## zircon-type lutetium phosphate in I4_1/amd
RPBE results
calculated band gap: 5.7 eV
experiment: optical gap 8.6 eV (host exciton creation energy)

## rhombohedral AgBiP2Se6 in R-3
SCAN results
lattice constant a: 6.692 Å
lattice constant c: 41.218 Å
experiment: a = 6.644, c = 39.636 Å (powder X-ray diffraction)

## willemite-type zinc germanate
HSE06+D3 results
lattice constant a: 14.196 Å
lattice constant c: 9.505 Å
experiment: a = 14.19, c = 9.46 Å (R-3)

## tetragonal LaAuSb2 in P4/nmm
HSE06+D3 results
formation energy: -1.0 eV/atom

## double perovskite cesium sodium iron chloride in Fm-3m
LAK results
lattice constant a: 10.327 Å
experiment: a = 10.333 Å (X-ray powder diffraction)

## wüstite (iron(II) oxide)
vdW-DF3-opt2 results
spin moment of Fe: 3.31 μB
experiment: ordered moment 4.03 μB (for Fe, for the composition Fe₀.₉₉O, at 8 K, by neutron diffraction, on a powder)

## β-potassium hexafluoroaluminate in I4/m
r2SCAN+D4 results
formation energy: -3.5 eV/atom
experiment: K3AlF6 (I41/a): formation enthalpy -3330 kJ/mol (298 K, thermochemical tables)

## cubic thallium vanadium sulfide (Tl3VS4) in I-43m, cell and ions relaxed in r2SCAN+rVV10
LC-ωPBE results
calculated band gap: 7.3 eV
experiment: optical gap 1.8 eV (optical transmittance edge)

## alpha-manganese sulfate
B3LYP results
calculated band gap: 5.8 eV

## orthorhombic thallium lead iodide (TlPbI3) in Cmcm
SCAN results
lattice constant a: 4.634 Å
lattice constant b: 15.124 Å
lattice constant c: 11.855 Å
experiment: a = 4.625, b = 14.885, c = 11.857 Å (diffraction, on the paper's own axes)

## monoclinic rhodium silicide (RhSi) in P2_1/c
LAK results
lattice constant a: 4.600 Å
lattice constant b: 4.603 Å
lattice constant c: 5.616 Å
cell angle β: 114.78 degrees
experiment: a = 4.588, b = 4.568, c = 5.535 Å (on the paper's own axes)

## orthorhombic cesium chromate (Cs2CrO4) in Pnma
DFT-HSE06 results
calculated band gap: 4.8 eV

## orthorhombic beryllium silicon nitride in Pna2_1
vdW-DF-cx results
isotropic shear modulus: 173 GPa
isotropic Young's modulus: 412 GPa
isotropic Poisson's ratio: 0.192
elastic constant C11: 492 GPa
elastic constant C12: 121 GPa
elastic constant C13: 76.9 GPa

## orthorhombic titanium(III) oxychloride (TiOCl) in Pmmn
r2SCAN+U+rVV10 results
lattice constant a: 3.414 Å
lattice constant b: 3.774 Å
lattice constant c: 7.973 Å
experiment: a = 3.38 Å (single crystal, X-ray diffraction, on the paper's own axes)

## C14 HfAl2
PBE0 results
volume: 17 Å³/atom

## tetragonal RbSn2Br5 in I4/mcm
vdW-DF3-opt2 results
lattice constant a: 8.325 Å
lattice constant c: 14.427 Å
experiment: a = 8.433, c = 14.735 Å (tetragonal, (NH4)Pb2Br5 type, 295 K, neutron powder diffraction)

## zircon-type ytterbium orthovanadate
rev-vdW-DF2 results
magnetic moment: 0.2 μB/atom

## triclinic tungsten oxytetrafluoride (WOF4) in P-1, cell and ions relaxed in r2SCAN+rVV10
RPA results
cohesive energy: 4.85 eV per atom

## wurtzite cadmium selenide in P6_3mc
r2SCAN+D4 results
remark: the highest of several in any direction
LO phonon at Γ: 206 cm⁻¹
experiment: zone-centre LO phonon 207.25 cm⁻¹ (single crystal, A1 or E1 not distinguished, Raman scattering)

## wurtzite indium nitride in P6_3mc
BEEF-vdW results
longitudinal speed of sound: 5.32 km/s
transverse speed of sound: 2.84 km/s
Debye temperature: 372 K
experiment: Debye temperature 660 K (calorimetric, fit over narrow temperature range, heat capacity Debye fit)

## B2 YMg in Pm-3m
vdW-DF2 results
isotropic shear modulus: 19.3 GPa
isotropic Young's modulus: 49.9 GPa
isotropic Poisson's ratio: 0.294
elastic constant C11: 50.4 GPa
elastic constant C12: 35.3 GPa
elastic constant C13: 35.3 GPa
experiment: shear modulus 26.8 GPa (Voigt average from measured stiffnesses), C11 53.3 GPa, C12 36.4 GPa

## hexagonal Mn5Si3 in P6_3/mcm
rev-vdW-DF2 results
spin moment of Mn: 2.36 μB
experiment: ordered moment 2.3 μB (for Mn, the largest of the sites' moments)

## ThRh3 in Pm-3m
DFT-PBE results
lattice constant a: 4.129 Å
experiment: a = 4.11 Å (AuCu3 type, polycrystal, 298 K, about 2% off stoichiometry, Rh-poor, X-ray powder diffraction)

## orthorhombic Ag8GeS6
BEEF-vdW results
remark: it relaxed far from the starting structure
lattice constant a: 15.510 Å
lattice constant b: 7.711 Å
lattice constant c: 10.847 Å
experiment: a = 15.149, b = 7.476, c = 10.589 Å (diffraction, on the paper's own axes)